Computed values

formula & space group & case & method & remark & result & experiment \\
\hline
dolomite-type MgSn(BO$_{3}$)$_{2}$ & - & temperature: 300, grain: 20 & Boltzmann equation in the hybrid HSE06 & - & mean phonon thermal conductivity at 300 K from Boltzmann transport with the HSE06 hybrid functional 14.29 W/mK; lowest directional lattice thermal conductivity at 300 K from the Boltzmann transport equation with HSE06 10.93 W/mK; lattice thermal conductivity anisotropy ratio κ$_{max}$/κ$_{min}$ at 300 K (BTE, HSE06) 1.46; average phonon linewidth as a percentage of frequency at 300 K from a BTE calculation at the HSE06 level 0.85 %; κ$_{C}$/(κ$_{P}$ + κ$_{C}$) at 300 K (phonon BTE, HSE06) 1.80 %; directionally averaged HSE06 κ$_{L}$ at 300 K with 20 nm grains 5 W/mK & - \\
YNi2ScO7 & Imma & temperature: 300 & Boltzmann equation in the hybrid HSE06 & - & mean phonon thermal conductivity at 300 K from Boltzmann transport with the HSE06 hybrid functional 3.14 W/mK; lowest directional lattice thermal conductivity at 300 K from the Boltzmann transport equation with HSE06 2.63 W/mK; lattice thermal conductivity anisotropy ratio κ$_{max}$/κ$_{min}$ at 300 K (BTE, HSE06) 1.34; average phonon linewidth as a percentage of frequency at 300 K from a BTE calculation at the HSE06 level 5.42 %; κ$_{C}$/(κ$_{P}$ + κ$_{C}$) at 300 K (phonon BTE, HSE06) 22.90 % & - \\
Gd2SbO2 & Cmce & temperature: 300 & Boltzmann equation in the hybrid HSE06 & without scattering by spins & mean phonon thermal conductivity at 300 K from Boltzmann transport with the HSE06 hybrid functional 4.07 W/mK; κ$_{L}$ along the lowest-κ$_{L}$ direction (HSE06, 300 K) 2.02 W/mK; HSE06 anisotropy ratio (max/min) of the lattice thermal conductivity at 300 K 2.6 & - \\
HgBe$_{4}$TeSe$_{3}$ & P3m1, no. 156 & temperature: 300 & Boltzmann equation in the hybrid HSE06 & - & mean phonon thermal conductivity at 300 K from Boltzmann transport with the HSE06 hybrid functional 14.70 W/mK; lowest directional lattice thermal conductivity at 300 K from the Boltzmann transport equation with HSE06 3.72 W/mK; lattice thermal conductivity anisotropy ratio κ$_{max}$/κ$_{min}$ at 300 K (BTE, HSE06) 5.42; average phonon linewidth as a percentage of frequency at 300 K from a BTE calculation at the HSE06 level 0.60 %; κ$_{C}$/(κ$_{P}$ + κ$_{C}$) at 300 K (phonon BTE, HSE06) 0.42 % & - \\
ScTa3S6 & R32 & temperature: 300 & Boltzmann equation in the hybrid HSE06 & - & mean phonon thermal conductivity at 300 K from Boltzmann transport with the HSE06 hybrid functional 29.03 W/mK; lowest directional lattice thermal conductivity at 300 K from the Boltzmann transport equation with HSE06 12.18 W/mK; lattice thermal conductivity anisotropy ratio κ$_{max}$/κ$_{min}$ at 300 K (BTE, HSE06) 3.07; average phonon linewidth as a percentage of frequency at 300 K from a BTE calculation at the HSE06 level 0.38 %; κ$_{C}$/(κ$_{P}$ + κ$_{C}$) at 300 K (phonon BTE, HSE06) 0.33 % & - \\
Pt2TiO6 & C2/m & temperature: 300 & Boltzmann equation in the hybrid HSE06 & - & mean phonon thermal conductivity at 300 K from Boltzmann transport with the HSE06 hybrid functional 18.51 W/mK; lowest directional lattice thermal conductivity at 300 K from the Boltzmann transport equation with HSE06 4.98 W/mK; lattice thermal conductivity anisotropy ratio κ$_{max}$/κ$_{min}$ at 300 K (BTE, HSE06) 8.08; average phonon linewidth as a percentage of frequency at 300 K from a BTE calculation at the HSE06 level 3.37 %; κ$_{C}$/(κ$_{P}$ + κ$_{C}$) at 300 K (phonon BTE, HSE06) 2.71 % & - \\
ZnAlAsSe & R3m & temperature: 300, grain: 20 & Boltzmann equation in the hybrid HSE06 & - & mean phonon thermal conductivity at 300 K from Boltzmann transport with the HSE06 hybrid functional 18.11 W/mK; lowest directional lattice thermal conductivity at 300 K from the Boltzmann transport equation with HSE06 16.11 W/mK; lattice thermal conductivity anisotropy ratio κ$_{max}$/κ$_{min}$ at 300 K (BTE, HSE06) 1.19; average phonon linewidth as a percentage of frequency at 300 K from a BTE calculation at the HSE06 level 0.65 %; κ$_{C}$/(κ$_{P}$ + κ$_{C}$) at 300 K (phonon BTE, HSE06) 0.41 %; directionally averaged HSE06 κ$_{L}$ at 300 K with 20 nm grains 4.37 W/mK & - \\
Mg$_{3}$Zn$_{5}$O$_{8}$ & P3m1, no. 156 & temperature: 300 & Boltzmann equation in the hybrid HSE06 & - & mean phonon thermal conductivity at 300 K from Boltzmann transport with the HSE06 hybrid functional 32.51 W/mK; κ$_{L}$ along the lowest-κ$_{L}$ direction (HSE06, 300 K) 16.72 W/mK; HSE06 anisotropy ratio (max/min) of the lattice thermal conductivity at 300 K 2.4; mean relative phonon linewidth at 300 K (HSE06) 0.8 %; κ$_{C}$/(κ$_{P}$ + κ$_{C}$) at 300 K (phonon BTE, HSE06) 0.92 % & - \\
wurtzite ZnO & P6$_{3}$mc, no. 186 & temperature: 300 & Boltzmann equation in the hybrid HSE06 & - & mean phonon thermal conductivity at 300 K from Boltzmann transport with the HSE06 hybrid functional 56.70 W/mK; lowest directional lattice thermal conductivity at 300 K from the Boltzmann transport equation with HSE06 55.77 W/mK; lattice thermal conductivity anisotropy ratio κ$_{max}$/κ$_{min}$ at 300 K (BTE, HSE06) 1.05; average phonon linewidth as a percentage of frequency at 300 K from a BTE calculation at the HSE06 level 0.90 %; κ$_{C}$/(κ$_{P}$ + κ$_{C}$) at 300 K (phonon BTE, HSE06) 0.16 % & thermal conductivity 0.6 W/(cm K), or 60 W/(m K) \\
half-Heusler NbCoSn & - & temperature: 300 & Boltzmann equation in the hybrid HSE06 & - & mean phonon thermal conductivity at 300 K from Boltzmann transport with the HSE06 hybrid functional 23.90 W/mK; lowest directional lattice thermal conductivity at 300 K from the Boltzmann transport equation with HSE06 23.90 W/mK; lattice thermal conductivity anisotropy ratio κ$_{max}$/κ$_{min}$ at 300 K (BTE, HSE06) 1.00; average phonon linewidth as a percentage of frequency at 300 K from a BTE calculation at the HSE06 level 0.57 %; κ$_{C}$/(κ$_{P}$ + κ$_{C}$) at 300 K (phonon BTE, HSE06) 0.56 % & thermal conductivity 9.8 W/(m K) (polycrystal, 323 K, less the electrons' part, laser flash) \\
In$_{2}$SeS$_{2}$ & I4$_{1}$md, no. 109 & temperature: 300 & Boltzmann equation in the hybrid HSE06 & - & mean phonon thermal conductivity at 300 K from Boltzmann transport with the HSE06 hybrid functional 1.72 W/mK; average phonon linewidth as a percentage of frequency at 300 K from a BTE calculation at the HSE06 level 2.62 % & - \\
MoO$_{3}$ & I4/m, no. 87 & temperature: 300 & Boltzmann equation in the hybrid HSE06 & - & mean phonon thermal conductivity at 300 K from Boltzmann transport with the HSE06 hybrid functional 3.55 W/mK; lowest directional lattice thermal conductivity at 300 K from the Boltzmann transport equation with HSE06 1.92 W/mK; lattice thermal conductivity anisotropy ratio κ$_{max}$/κ$_{min}$ at 300 K (BTE, HSE06) 3.55; average phonon linewidth as a percentage of frequency at 300 K from a BTE calculation at the HSE06 level 2.50 %; κ$_{C}$/(κ$_{P}$ + κ$_{C}$) at 300 K (phonon BTE, HSE06) 8.76 % & - \\
FeAlBP3O12 & P-3 & temperature: 300 & Boltzmann equation in the hybrid HSE06 & without scattering by spins & mean phonon thermal conductivity at 300 K from Boltzmann transport with the HSE06 hybrid functional 5.62 W/mK & - \\
Y$_{5}$Bi$_{2}$O$_{6}$F$_{9}$ & C2, no. 5 & temperature: 300 & Boltzmann equation in the hybrid HSE06 & - & mean phonon thermal conductivity at 300 K from Boltzmann transport with the HSE06 hybrid functional 1.45 W/mK; mean relative phonon linewidth at 300 K (HSE06) 5.5 %; relative coherence contribution to the lattice thermal conductivity at 300 K (HSE06) 53 % & - \\
zircon-type TaBO$_{4}$ & - & temperature: 300 & Boltzmann equation in the hybrid HSE06 & - & mean phonon thermal conductivity at 300 K from Boltzmann transport with the HSE06 hybrid functional 48.37 W/mK; lowest directional lattice thermal conductivity at 300 K from the Boltzmann transport equation with HSE06 44.69 W/mK; lattice thermal conductivity anisotropy ratio κ$_{max}$/κ$_{min}$ at 300 K (BTE, HSE06) 1.25; average phonon linewidth as a percentage of frequency at 300 K from a BTE calculation at the HSE06 level 0.62 %; κ$_{C}$/(κ$_{P}$ + κ$_{C}$) at 300 K (phonon BTE, HSE06) 0.94 % & - \\
NaTa$_{3}$Ir$_{3}$CuSn$_{2}$Sb$_{2}$ & R3m, no. 160 & temperature: 300 & Boltzmann equation in the hybrid HSE06 & - & mean phonon thermal conductivity at 300 K from Boltzmann transport with the HSE06 hybrid functional 7.19 W/mK; κ$_{L}$ along the lowest-κ$_{L}$ direction (HSE06, 300 K) 2.73 W/mK; HSE06 anisotropy ratio (max/min) of the lattice thermal conductivity at 300 K 3.5; mean relative phonon linewidth at 300 K (HSE06) 0.5 %; κ$_{C}$/(κ$_{P}$ + κ$_{C}$) at 300 K (phonon BTE, HSE06) 1.31 % & - \\
BaFe$_{2}$O$_{4}$ & P2$_{1}$, no. 4 & temperature: 300 & Boltzmann equation in the hybrid HSE06 & without scattering by spins & mean phonon thermal conductivity at 300 K from Boltzmann transport with the HSE06 hybrid functional 1.24 W/mK; lowest directional lattice thermal conductivity at 300 K from the Boltzmann transport equation with HSE06 1.20 W/mK; lattice thermal conductivity anisotropy ratio κ$_{max}$/κ$_{min}$ at 300 K (BTE, HSE06) 1.09 & - \\
Zn$_{2}$PI & Pna2$_{1}$, no. 33 & temperature: 300 & Boltzmann equation in the hybrid HSE06 & - & mean phonon thermal conductivity at 300 K from Boltzmann transport with the HSE06 hybrid functional 0.64 W/mK; lowest directional lattice thermal conductivity at 300 K from the Boltzmann transport equation with HSE06 0.58 W/mK; lattice thermal conductivity anisotropy ratio κ$_{max}$/κ$_{min}$ at 300 K (BTE, HSE06) 1.18; average phonon linewidth as a percentage of frequency at 300 K from a BTE calculation at the HSE06 level 7.86 %; κ$_{C}$/(κ$_{P}$ + κ$_{C}$) at 300 K (phonon BTE, HSE06) 35.88 % & - \\
LiLu2AgMg8S12 & C2 & temperature: 300 & Boltzmann equation in the hybrid HSE06 & - & mean phonon thermal conductivity at 300 K from Boltzmann transport with the HSE06 hybrid functional 1.33 W/mK; lowest directional lattice thermal conductivity at 300 K from the Boltzmann transport equation with HSE06 1.23 W/mK; lattice thermal conductivity anisotropy ratio κ$_{max}$/κ$_{min}$ at 300 K (BTE, HSE06) 1.14; average phonon linewidth as a percentage of frequency at 300 K from a BTE calculation at the HSE06 level 4.50 % & - \\
AcHO & F-43m & temperature: 300 & Boltzmann equation in the hybrid HSE06 & - & mean phonon thermal conductivity at 300 K from Boltzmann transport with the HSE06 hybrid functional 20.47 W/mK; lowest directional lattice thermal conductivity at 300 K from the Boltzmann transport equation with HSE06 20.47 W/mK; lattice thermal conductivity anisotropy ratio κ$_{max}$/κ$_{min}$ at 300 K (BTE, HSE06) 1.00; average phonon linewidth as a percentage of frequency at 300 K from a BTE calculation at the HSE06 level 2.29 %; κ$_{C}$/(κ$_{P}$ + κ$_{C}$) at 300 K (phonon BTE, HSE06) 0.52 % & - \\
Li$_{2}$WN$_{2}$ & P6$_{3}$/mmc, no. 194 & temperature: 300 & Boltzmann equation in the hybrid HSE06 & - & mean phonon thermal conductivity at 300 K from Boltzmann transport with the HSE06 hybrid functional 71.29 W/mK; lowest directional lattice thermal conductivity at 300 K from the Boltzmann transport equation with HSE06 13.79 W/mK; lattice thermal conductivity anisotropy ratio κ$_{max}$/κ$_{min}$ at 300 K (BTE, HSE06) 7.25; average phonon linewidth as a percentage of frequency at 300 K from a BTE calculation at the HSE06 level 0.33 %; κ$_{C}$/(κ$_{P}$ + κ$_{C}$) at 300 K (phonon BTE, HSE06) 0.15 % & - \\
Mg$_{2}$Mn(CN$_{2}$)$_{3}$ & P-3m1, no. 164 & temperature: 300 & Boltzmann equation in the hybrid HSE06 & without scattering by spins & mean phonon thermal conductivity at 300 K from Boltzmann transport with the HSE06 hybrid functional 10.37 W/mK; lowest directional lattice thermal conductivity at 300 K from the Boltzmann transport equation with HSE06 8.93 W/mK; lattice thermal conductivity anisotropy ratio κ$_{max}$/κ$_{min}$ at 300 K (BTE, HSE06) 1.24 & - \\
Tl$_{2}$Pb$_{2}$Cu$_{2}$GeSiO$_{8}$ & P-1, no. 2 & temperature: 300 & Boltzmann equation in the hybrid HSE06 & relaxed again to a volume 9% larger than its try's & mean phonon thermal conductivity at 300 K from Boltzmann transport with the HSE06 hybrid functional 0.43 W/mK; lowest directional lattice thermal conductivity at 300 K from the Boltzmann transport equation with HSE06 0.26 W/mK; lattice thermal conductivity anisotropy ratio κ$_{max}$/κ$_{min}$ at 300 K (BTE, HSE06) 2.42; mean relative phonon linewidth at 300 K (HSE06) 6.3 %; relative coherence contribution to the lattice thermal conductivity at 300 K (HSE06) 51 % & - \\
Ni$_{2}$GeO$_{4}$ & Fd-3m, no. 227 & temperature: 300 & Boltzmann equation in the hybrid HSE06 & without scattering by spins & mean phonon thermal conductivity at 300 K from Boltzmann transport with the HSE06 hybrid functional 33.67 W/mK; lowest directional lattice thermal conductivity at 300 K from the Boltzmann transport equation with HSE06 33.67 W/mK; lattice thermal conductivity anisotropy ratio κ$_{max}$/κ$_{min}$ at 300 K (BTE, HSE06) 1.00 & - \\